First-principles data

When TiVO4 [No. 26] (+1% biaxial strain in the (001) plane) is calculated with PBE, the average volume per atom is 17 A^3/atom.

When wurtzite BeS [No. 186] is calculated with SCAN, the theoretical min. direct gap is 5.647 eV.

We ran PBEsol on cubic RbCdF3 and found that its average volume per atom is 17 A^3/atom.

When ordered Mg0.25Zn0.75Se [No. 156] is calculated with PBE, the average volume per atom is 24 A^3/atom.

We ran LDA on ordered In2S2.5Se0.5 [No. 5] (-0.5% uniaxial strain along [100]) and found that its frequency of the lowest Γ-point optical mode (negative values denote imaginary frequencies) is 58.90 cm⁻¹.

We ran PBE on ordered Sn1.5Ge1.5N4 [No. 5] (+1% uniaxial strain along [100]) (remark: doubtful) and found that its directionally averaged hole effective mass (harmonic mean) is 1.554 m₀.

In experiments on GaAlO3 (alloy, R-3c), the band gap is 6.45 eV (film, XPS energy-loss onset). When GaAlO3 [No. 161] (+1% uniaxial strain along [1-100], other dimensions held) is calculated with HSE06, the theoretical min. direct gap is 5.747 eV.

We ran PBE on ordered Mg0.5Zn0.5Sc2O4 [No. 216] (remark: without LO-TO splitting) and found that its maximum zone-center phonon frequency (no LO-TO splitting) is 604 cm⁻¹.

We ran PBE on CoPtPdAg [No. 47] and found that its theoretical Eg is 0.0 eV.

When LiScCo4Se8 [No. 216] is calculated with PBEsol, the average volume per atom is 19 A^3/atom.

When ordered Ge0.5Si2.5N4 [No. 6] (+0.8% biaxial strain in the (010) plane) is calculated with GFN1-xTB (tight binding), the theoretical min. direct gap is 3.881 eV.

When CuAlH4 [No. 65] is calculated with PET-MAD-S 1.6 (machine-learned potential) (remark: doubtful: it includes the strain energy of another functional's geometry), the heat of formation is 0.1 eV per atom.